First-principles data

When Hf3N4 (I-43d) is measured, the volume is 10.75 Å³/atom (diffraction). Within DFT (LDA), hafnium(IV) nitride (Hf₃N₄) (C2/m) is found to have an average volume per atom of 12.6 Å3/atom.
Within MS2, zinc blende SiGe (F4̄3m) (+1.5% uniaxial strain along [110]) is found to have an average volume per atom of 21.6 Å3/atom.
intermetallic Mg₄In₃Ga (P4/mmm) was studied in DFT-PBEsol, where its average volume per atom equals 21.5 Å3/atom.
intermetallic Co₃CuAl₂ (P4mm) (-1.5% biaxial strain in the (001) plane) was studied in DFT-r2SCAN, where its average volume per atom equals 11.5 Å3/atom.